Calculated properties

When C7H4FO5PZn2 (P2_1/c, no. 14) is calculated with r2SCAN+rVV10, the volume is 11.2 Å³/atom. When cobalt digermanide (I4/mcm, no. 140) is calculated with DFT (r2SCAN), the volume is 13.7 Å³/atom. When Fr2PuCl6 (P-3m1, no. 164) is calculated with r2SCAN+U, the volume is 34.3 Å³/atom. When WNi9Al2 (P4/mmm) is calculated with DFT (r2SCAN), the volume is 11.2 Å³/atom. We ran DFT (r2SCAN) on SrLaRu2Si2 (P4mm, no. 99) and found that its volume is 22.5 Å³/atom. When Sc6Rh5Cu (Immm, no. 71) is calculated with DFT (r2SCAN), the volume is 16.6 Å³/atom. We ran DFT (r2SCAN) on Mn2Au6In (C2/m, no. 12) and found that its volume is 17.6 Å³/atom. When CrNiPt6 (P4/mmm, no. 123) is calculated with DFT (r2SCAN), the volume is 14.6 Å³/atom. When SrGeIrO6 (P-31c, no. 163) is calculated with DFT (r2SCAN), the volume is 13.4 Å³/atom. We ran DFT (r2SCAN) on Nb14MoIn (P4/mmm, no. 123) and found that its volume is 18.1 Å³/atom. We ran DFT (r2SCAN) on TiCoRhAl (F-43m, no. 216) and found that its volume is 13.3 Å³/atom. When potassium nickel trichloride (P6_3/mmc, no. 194) is calculated with r2SCAN+U, the volume is 24.1 Å³/atom. Experimentally, KNiCl3 (P63cm) has a volume of 23.80 Å³/atom (diffraction). When NiSn (P6_3/mmc, no. 194) is calculated with DFT (r2SCAN), the volume is 17.0 Å³/atom. In experiments on it, the volume is 18.18 Å³/atom (diffraction). We ran r2SCAN+rVV10 on KTlAgI3 (P2_1/m, no. 11) and found that its volume is 39.5 Å³/atom. We ran DFT (r2SCAN) on Ag6Zn6In (Immm) and found that its volume is 16.4 Å³/atom. When PtSn2 (P21/c) is calculated with DFT (r2SCAN), the volume is 23.2 Å³/atom. In experiments on PtSn2 (Fm-3m), the volume is 22.19 Å³/atom (diffraction). We ran r2SCAN+rVV10 on BaPTe3 (P2_1/c, no. 14) and found that its volume is 35.0 Å³/atom. When Y2Cu2Ga (Immm, no. 71) is calculated with DFT (r2SCAN), the volume is 19.6 Å³/atom. When Sr(N3)Cl (P2_1/m, no. 11) is calculated with DFT (r2SCAN), the volume is 17.0 Å³/atom. When Ba2Pd3As5 (Ibam, no. 72) is calculated with DFT (r2SCAN), the volume is 21.7 Å³/atom. We ran DFT (r2SCAN) on BaCa2ZnS4 (Cmcm, no. 63) and found that its volume is 24.2 Å³/atom. We ran DFT (r2SCAN) on MgIn14Sn (Amm2) and found that its volume is 25.9 Å³/atom. When K2Li2ZrO4 (C2/m, no. 12) is calculated with DFT (r2SCAN), the volume is 12.9 Å³/atom. We ran DFT (r2SCAN) on Ni5Te (C2/m, no. 12) and found that its volume is 11.9 Å³/atom.